Simulation summary

compound & space group & case & functional & remark & result & experiment \\
\hline
tetragonal Al5As4Sb & I-4m2, no. 119 & - & GGA-PBEsol & - & elastic-constant Debye temperature T_D 354.4 K & - \\
Sn2SiGeO8 & Immm & - & GGA-PBEsol & - & orientationally averaged electronic relative permittivity ε_r,∞ 4.346 & - \\
monoclinic Cd2Hg2MgZnTe6 & C2, no. 5 & - & DFT-LDA & doubtful: it includes the strain energy of another functional's geometry & energy of mixing ΔE_mix (reference states: CdHgZnTe3 and CdHgMgTe3, both in space group Imm2) 0.067 meV per atom & - \\
orthorhombic W2Mo & Fmmm, no. 69 & (0 1 0) surface plane, d_slab = 9.0 Å & GGA-PBE & - & N(E) within ~0.2 eV of E_F 0.862 states/eV per atom & - \\
monoclinic Hg3Mg3Se4S2 & Cm, no. 8 & - & MACE-MPA-0 (machine-learned potential) & - & cell volume per atom 27.8 Å^3/atom & - \\
D019 Ti3Sn & - & (0001) surface plane, d_slab = 4.7 Å & GGA-PBEsol & - & average distance from each atom to its closest neighbor 2.724 angstrom; vertical distance between the film's topmost and bottommost nuclei 2.966 angstrom; minimum nearest-neighbour distance 2.646 angstrom & - \\
mullite-type Bi2Al4O9 & - & - & AM05 & - & calculated largest eigenvalue gap in the neighborhood of the Fermi level 2.800 eV; calculated ε(lowest unoccupied) − ε(highest occupied) 2.800 eV & - \\
trigonal MgZnO2 & P3m1, no. 156 & (11-20) surface plane, d_slab = 8.2 Å & PBE0@PBE & - & electron affinity 2.94 eV & - \\
TiNb2TaO8 & Pm & - & r²SCAN & - & mean bond length at the Nb site for 6-fold coordination 2.068 angstrom & - \\
rutile GeO2 & - & (0 0 1) surface plane, d_slab = 4.4 Å & GGA-PBE & - & electron affinity 6.36 eV & - \\
YF₃ (yttrium fluoride) & Pm3̄m & Mn at the Y position, 1 in 8 & GGA-PBEsol & - & substitution energy 8.05 eV & - \\
monoclinic InGa2AlO6 & Cm, no. 8 & neutral In-on-Ga antisite (InGa) (4-fold site), 30-atom supercell, referenced to the pure elements & r²SCAN & doubtful: it includes the strain energy of another functional's geometry & ΔE_f 1.45 eV & - \\
monoclinic SiGe & Cm, no. 8 & neutral vacancy on the Si sublattice (VSi) (site 4 of 5), supercell of 30 atoms & DFT-LDA & - & calculated ε(lowest unoccupied) − ε(highest occupied) 0.000 eV & - \\
MoO3-II & P21/m, no. 11 & 2D sheet, 3-layer-thick film & HSEsol & - & calculated band gap 3.20 eV & bulk MoO3 (orthorhombic, Pnma): band gap 3.03 eV (powder, UV-vis diffuse reflectance) \\
trigonal In2GaP2As & P3m1, no. 156 & Si on the As site (SiAs) (next to 3 Ga and 1 In), 16.7% Si doping & GGA-PBEsol & - & unit cell dimension a 4.077 angstrom; unit-cell parameter c 20.34 angstrom; doped-site bond distance d_avg, averaged over the 4 nearest neighbours 2.452 angstrom; atomic volume change ΔΩ/Ω_0 -0.359 % & - \\
monoclinic TiGe2O6 & C2, no. 5 & - & PBE+U & - & energy of mixing ΔE_mix (reference states: GeO2 and TiO2, both in space group P3121) -8.355 meV per atom & - \\
orthorhombic TiPdSi2 & Pmc21, no. 26 & (1 1 0) surface plane, d_slab = 8.8 Å & GGA-PBEsol & - & calculated band gap 0.00 eV & - \\
orthorhombic Cd3SSe2 & Imm2, no. 44 & (1 0 0) surface plane, d_slab = 6.5 Å & HSE06@PBE & - & E_vac − E_VBM 6.30 eV & - \\
1T-NbSe2 & P-3m1 & sheet, 4 layers & PBE+D3(BJ) & - & N(E) within ~0.2 eV of E_F 0.559 states/eV per atom & - \\
TiReS4 & - & Bi on the Re site (BiRe) in a sheet, -0.75% in-plane biaxial strain, 25% Bi doping & GGA-PBEsol & doubtful & work function 5.81 eV & - \\
monoclinic CdP4 & P21/c, no. 14 & (0 1 0) surface plane, d_slab = 5.1 Å & GGA-PBEsol & doubtful: the cells may differ in a second way, such as a distortion that only some of them made, so their differences needn't come from the stated change & γ_surf 0.94 J m-2 & - \\
diamond cubic Si & - & (1 1 1) surface plane, 15.7 Å thick hydrogen-passivated film & GGA-PBEsol & - & E_vac − E_VBM 4.71 eV & - \\
Al & - & (111)-oriented film, thickness ≈ 12 Å, In substituted for the outermost Al & GGA-PBE & - & work function 3.61 eV & - \\
Ga2Ge2O7 & C2/c & (001) surface, 13.9 Å film & HSE06@PBE & - & electron affinity 4.29 eV & - \\
In4Al3GaP8 & P3m1 & - & HSE06@PBE & - & calculated band gap 2.07 eV & - \\
orthorhombic MoSSe & Pnma, no. 62 & 2D sheet, 1L & r²SCAN+D3(BJ)-ATM & - & electron affinity 4.13 eV & - \\
rutile VO2 & - & (1 0 0) surface plane, d_slab = 11.3 Å & GGA-PBEsol & - & average distance from each atom to its closest neighbor 1.840 angstrom; vertical distance between the film's topmost and bottommost nuclei 11.02 angstrom; minimum nearest-neighbour distance 1.739 angstrom & - \\
trigonal CoIr2Si6 & P-3m1, no. 164 & - & GGA-PBE & - & N(E) within ~0.4 eV of E_F 0.355 states/eV per atom & - \\
KCaCO3F & P-6m2 & (11-20) surface, 12.9 Å film & GGA-PBE & - & average distance from each atom to its closest neighbor 1.782 angstrom; vertical distance between the film's topmost and bottommost nuclei 12.37 angstrom; minimum nearest-neighbour distance 1.269 angstrom & - \\
monoclinic Mg4S3Te & Pm, no. 6 & Bi on the Te site (BiTe) (site 2 of 2), on 1 of 4 sublattice sites & GGA-PBE & doubtful: it includes the strain energy of another functional's geometry & substitution energy 2.44 eV & - \\
monoclinic Ge4SSeTe2 & Cm, no. 8 & (0 1 0) surface plane, d_slab = 8.0 Å & HSE06@PBE & - & calculated band gap 1.05 eV & - \\
rhombohedral ZnHgSTe & R3m, no. 160 & - & PET-OMat-S (machine-learned potential) & - & maximum zone-centre vibrational frequency of the computational cell 281.5 1/cm & - \\